Calculated properties

compound  space group  system  theory  remark  result  observed
vanadium monohydride  Fm-3m  in the unit cell of NiH  MACE-MPA-0 (machine-learned potential)  -  isotropic aggregate V_P 8.420 km/s; transverse acoustic velocity v_T in polycrystalline form 3.448 km/s; Θ_D (elastic) 623.7 K  -
Ni2Cu3Al3  P-6m2  -  DFT (PBE)  -  electronic density of states near the Fermi level (within about 0.2 eV) 0.487 states/eV per atom  -
rutile tin dioxide  P42/mnm  uniaxially strained by +0.8% along [001]  DFT (PBEsol)  -  energy difference ΔE with respect to the unstrained lattice 0.695 meV per atom; uniaxial stress (+ tensile, − compressive) 2.376 GPa  -
dicalcium ruthenate  Cmce  (001) plane strained biaxially by -2%  DFT (PBEsol)  -  electronic density of states near the Fermi level (within about 0.4 eV) 0.429 states/eV per atom; DOS spin polarization near E_F -13.81 %; largest on-site spin moment 0.801 μB  Ca2RuO4 (Pbca): ordered moment 1.3 μB (for Ru, by neutron diffraction, on a powder)
ordered Mg0.25Zn0.75O  P3m1  (11-20) plane strained biaxially by -3.6%  DFT (PBEsol)  -  electron effective mass 0.20 m₀  -
MoNi2Cu  P-6m2  -  DFT (PBE)  -  ΔH_f 0.09 eV per atom  -
phosphorus tribromide  P63  (0001) plane strained biaxially by +0.5%  r2SCAN+D3(BJ)  -  volume 33.5 Å^3/atom  -
Si4C3Ge  Cm  -  DFT (PBEsol)  doubtful: it includes the strain energy of another functional's geometry  ΔH_f 0.51 eV per atom  -
Bi2FeAlO6  R-3  (0001) plane strained biaxially by -1%  DFT (PBEsol)  doubtful  electron effective mass 2.80 m₀  -
BiVS4  P2/m  -  DFT-LDA  -  net spin moment 0.00 μ_B/atom  -
Zr4WC5  R-3m  uniaxially strained by -3% along [0001]  DFT (PBEsol)  -  a 3.275 Å; unit-cell parameter c 38.65 Å; D_calc 8.447 g/cm^3; avg. NN distance r_NN 2.275 Å; d_min(W–first shell) 2.204 Å; maximum first-shell bond length around tungsten 2.204 Å  -
InAl2P3  P3m1  uniaxially strained by -1% along [1-100]  AM05  -  calculated bandgap energy 1.14 eV  -
SbNbO4  Pnna  -  DFT (r2SCAN)  -  ΔE relative to P21/c -41.05 meV per atom  -
PbCdSe2  Pmn21  -  PET-MAD-S 1.6 (machine-learned potential)  -  ΔH_f -0.63 eV per atom  -
Li4BN2Cl  P4/mmm  -  PET-OMAD-S (machine-learned potential)  -  lowest Γ-point phonon frequency excluding acoustic modes (imaginary reported as negative) 173.8 cm⁻¹  -
ordered InGa0.5Al0.5O3  Cm  -  DFT (PBE)  -  electron effective mass 0.22 m₀  -
RuNi  R-3m  (0001) plane strained biaxially by -0.8%  DFT-LDA  doubtful  mean in-plane normal stress in the tension-positive convention -5.436 GPa  -
AuCuGa2O4  P-6m2  -  DFT (PBEsol)  -  volume 11.5 Å^3/atom  -
Mg3B5C  Amm2  -  RPBE  -  electronic density of states near the Fermi level (within about 0.2 eV) 0.152 states/eV per atom  -
Li2TaSbO6  P4/m  -  DFT (PBE)  -  a 5.413 Å; unit-cell parameter c 3.945 Å; D_calc 5.927 g/cm^3; avg. NN distance r_NN 2.064 Å; d_min(O–first shell) 1.972 Å; maximum first-shell bond length around oxygen 1.993 Å  -
WTeO6  P4cc  -  PET-OMAD-S (machine-learned potential)  -  volume 13.6 Å^3/atom  -
zinc silicon nitride  P21/c  -  DFT-LDA  doubtful  hole effective mass (harmonic mean over directions) 2.128 m₀  -
SnZnO2  Pm  at 4 GPa  r2SCAN+D3(BJ)  -  maximum first-shell bond length around zinc 2.102 Å; dilatation ΔV/V -6.079 %  -
ordered AlSe0.75S0.25  P3m1  (0001) plane strained biaxially by -0.8%  PBE+D3(BJ)  -  calculated smallest valence-to-conduction band gap at the same k-point 2.386 eV  -
γ-germanium nitride  -  -  DFT-LDA  doubtful  hole effective mass (harmonic mean over directions) 0.959 m₀  -
Y2CdP2Br2  R3m  -  AM05  -  electron effective mass 0.21 m₀  -
Tl3AsS3  R3m  -  rSCAN  -  hole effective mass (harmonic mean over directions) 0.404 m₀  -
tellurium  Pm-3m  initial symmetry R-3m  r2SCAN+D3(BJ)  -  electronic density of states near the Fermi level (within about 0.4 eV) 0.551 states/eV per atom; ΔE relative to Pm-3m 0.00 meV per atom  -
PbSrTi2O6  Fm-3m  -  DFT (PBEsol)  -  D_calc 6.762 g/cm^3; avg. NN distance r_NN 2.117 Å; a 7.818 Å; mean Pb-site bond distance (CN = 12) 2.764 Å  -
SrPbF4  P4/mmm  in the unit cell of SrCaF4  PET-MAD-S 1.6 (machine-learned potential)  without LO-TO splitting  ω_max(Γ) 383 cm⁻¹  -
cubic barium titanate  Pm-3m  -  revPBE  -  ΔH_f -2.92 eV per atom  BaTiO3 (P4mm): formation enthalpy -1659.8 kJ/mol, or -3.4405 eV/atom (298 K)
BaCa2Ti3O9  Cmmm  (100) plane strained biaxially by +1%  PET-OMat-S (machine-learned potential)  -  volume 12.4 Å^3/atom  -